{"compound": "Ag", "space_group": "Fm-3m", "system": "at 4 GPa", "method": "PBEsol", "volume per atom [Å3/atom]": 16.1, "experiment": "Ag (Fm-3m) at ambient pressure: volume = 17.05 Å³/atom (293 K, diffraction)"}
{"compound": "Mg2SSe", "space_group": "R-3m", "system": "+2.4% biaxial strain in the (11-20) plane", "method": "PBEsol", "volume per atom [Å3/atom]": 19.5}
{"compound": "Ti", "space_group": "Im-3m", "method": "PBEsol", "volume per atom [Å3/atom]": 16.5, "experiment": "volume = 17.68 Å³/atom (298 K, diffraction)"}
{"compound": "AlInN4Sc2", "space_group": "R3m", "system": "R3m order with 20% unlike pairs", "method": "PET-MAD-S 1.6 (machine-learned potential)", "volume per atom [Å3/atom]": 10.8}
{"compound": "CrN2Ru", "space_group": "P3m1", "method": "PET-OMat-S (machine-learned potential)", "volume per atom [Å3/atom]": 11.0}
{"compound": "2H-SnS2", "space_group": "P-3m1", "system": "-0.8% biaxial strain in the (0001) plane", "method": "PET-OMat-S+D3(BJ) (machine-learned potential)", "volume per atom [Å3/atom]": 22.4}
{"compound": "ZnTe", "space_group": "F-43m", "system": "+0.75% biaxial strain in the (001) plane", "method": "MACE-MPA-0 (machine-learned potential)", "volume per atom [Å3/atom]": 30.0, "experiment": "unstrained ZnTe (F-43m): volume = 28.22 Å³/atom (diffraction)"}
{"compound": "Ir2LiSn", "space_group": "Fm-3m", "method": "optB88-vdW", "volume per atom [Å3/atom]": 15.1}